DFT results

mBEEF gives WPO<sub>5</sub> (space group C2/c) an electronic density of states near the Fermi level (within about 0.4 eV) of 0.409 states/eV per atom.
r2SCAN+rVV10 predicts that a neutral Cu-site vacancy (VCu) (site 4 of 5) in Cu<sub>14</sub>ZnIn (space group P4/mmm) (32 atoms per supercell, pure elements as reference) has a formation energy E<sub>f</sub> of 1.37 eV.
HSE06 hybrid DFT predicts that Al<sub>5</sub>PAsSb<sub>3</sub>(010) surface (space group Imm2) (6.3 Å thick) has a surface energy per unit area of 0.73 J/m2.
BEEF-vdW predicts that LaNi3GaB (space group P-31m) has an electronic density of states near the Fermi level (within about 0.4 eV) of 0.652 states/eV per atom.
DFT (PBEsol) gives Ba2V2Ni2As3P (space group C2) a volume per atom of 19.9 Å^3/atom.
r2SCAN meta-GGA gives Sb-site In (InSb) in Pt<sub>7</sub>Sb (space group Fm-3m) (12.5% In substitution) a cell length a of 7.987 Å, a doped-site bond distance d<sub>avg</sub>, averaged over the 12 nearest neighbours of 2.823 Å and a ΔV<sub>atom</sub>/V<sub>atom</sub> of -0.106 %.
r2SCAN meta-GGA predicts that a (010)-oriented surface of IrF<sub>4</sub> (iridium(IV) fluoride) (space group Fdd2) (14.3 Å thick) has an EA of 7.17 eV.
PBEsol+DMFT predicts that CrPdPt2 (space group P4/mmm) has a largest long-lived d-shell local moment in the paramagnetic state of 3.521 Bohr magnetons and a largest instantaneous d-shell moment m<sub>inst</sub> of 3.764 Bohr magnetons.
DFT (PBEsol) gives a neutral Al-site vacancy (VAl) (site 2 of 6) in Al<sub>3</sub>N<sub>2</sub>P (space group Cm) (36 atoms per supercell, pure elements as reference) a formation energy E<sub>f</sub> of 4.18 eV.
r2SCAN meta-GGA predicts that Y<sub>2</sub>Hf<sub>2</sub>N<sub>3</sub> (space group C2/m) has a heat of formation of -1.68 eV atom⁻¹.
DFT (PBEsol) gives Hf<sub>2</sub>Zr<sub>2</sub>TiN<sub>5</sub> (space group I4mm) a compression modulus of 275 GPa.
HSE06 hybrid DFT gives the (110) surface of CdZnSSe (space group Pmn21) (14.0 Å film) an ionization potential (IP) of 6.42 eV.
DFT (PBEsol) gives Co2AgAl4 (space group R3m) an electronic density of states near the Fermi level (within about 0.2 eV) of 0.650 states/eV per atom, a near-E<sub>F</sub> spin polarization of -32.05 % and a largest on-site spin moment of 0.907 Bohr magnetons.
DFT (PBEsol) gives Ba<sub>3</sub>Y<sub>2</sub>O<sub>6</sub>(101) surface (space group I4/mmm) (4.3 Å thick) a calculated smallest direct gap of 2.701 eV.
rVV10 predicts that Ti substituting for Se (site 1 of 2) in gamma-GaSe (space group R3m) (1 in 14) has an energy of substitution of 2.91 eV.
HSE06 hybrid DFT predicts that the (110) surface of KIn2ClBr2 (space group I4/mmm) (12.9 Å film) has an ionization potential (IP) of 5.10 eV.
r2SCAN meta-GGA predicts that a (110)-oriented surface of Fe<sub>2</sub>Si (diiron silicide) (space group P4/mmm) (7.8 Å thick) (remark: doubtful: it includes the strain energy of another functional's geometry) has a surface energy per unit area of 1.84 J/m2.
r2SCAN+SOC gives LaCu<sub>2</sub>P<sub>2</sub>(100) surface (space group I4/mmm) (3.9 Å thick) a surface energy per unit area of 1.02 J/m2.
SG4 gives Y<sub>4</sub>GeBi<sub>2</sub>Te (space group P2/m) an electronic density of states near the Fermi level (within about 0.4 eV) of 0.240 states/eV per atom.
vdW-DF3-opt2 gives Al<sub>2</sub>TaNbO<sub>8</sub> (space group C2) a calculated width of the largest electronic gap close to E<sub>F</sub> of 2.832 eV and a calculated highest occupied to lowest unoccupied eigenvalue gap of 2.832 eV.
HSEsol predicts that a freestanding sheet of InSbSSe<sub>2</sub> (space group P3m1) (number of layers: 2) has a calculated smallest direct gap of 1.043 eV and a direction-averaged hole mass m<sub>h</sub> (harmonic mean) of 0.423 m_0.
DFT (PBEsol) predicts that Nb<sub>3</sub>Ru (space group Cmcm) has a volume per atom of 16.3 Å^3/atom.
optB88-vdW gives Mg<sub>4</sub>CuZn(100) surface (space group I422) (13.1 Å thick) a WF of 3.75 eV.
DFT (PBEsol) predicts that MnAl<sub>2</sub>Ge(001) surface (space group Cmcm) (7.9 Å thick) has an electronic density of states near the Fermi level (within about 0.2 eV) of 0.435 states/eV per atom, a near-E<sub>F</sub> spin polarization of -48.63 % and a largest on-site spin moment of 0.467 Bohr magnetons.
PBEsol+D3(BJ) predicts that NaCdAs (space group Pnma) (remark: doubtful: it includes the strain energy of another functional's geometry) has a heat of formation of -0.35 eV atom⁻¹.
SCAN predicts that epsilon-indium(II) selenide (space group P-6m2) has a calculated smallest direct gap of 0.689 eV. In the lab, it shows a band gap of 1.31 eV (4 K, near-band-edge photoluminescence peak).
HSE06 hybrid DFT predicts that MnCo<sub>4</sub>Ge<sub>6</sub>(001) surface (space group I-42m) (4.3 Å thick) has a calculated bandgap of 0.00 eV.
DFT (PBEsol) predicts that MnFeSn<sub>4</sub>(100) surface (space group I422) (9.7 Å thick) has a magnetization M of 0.72 μ_B/atom.
DFT (PBEsol) predicts that ScTa2Ru (space group Immm) has a lowest zone-centre optic mode frequency (negative when imaginary) of 133.6 cm^-1.
mBEEF gives Ti<sub>2</sub>TaSn(110) surface (space group P4/mmm) (9.6 Å thick) an electronic density of states near the Fermi level (within about 0.2 eV) of 1.062 states/eV per atom.
DFT-LDA gives MnRu<sub>5</sub>Al<sub>4</sub>(110) surface (space group P4/mmm) (6.3 Å thick) (remark: doubtful: it includes the strain energy of another functional's geometry) a surface energy per unit area of 2.87 J/m2.
DFT (PBEsol) gives B-site Ga (GaB) in Mg<sub>2</sub>Ir<sub>5</sub>B<sub>2</sub>Ge (space group P4/mbm) (substitution level 1/8) an electronic density of states near the Fermi level (within about 0.4 eV) of 0.195 states/eV per atom.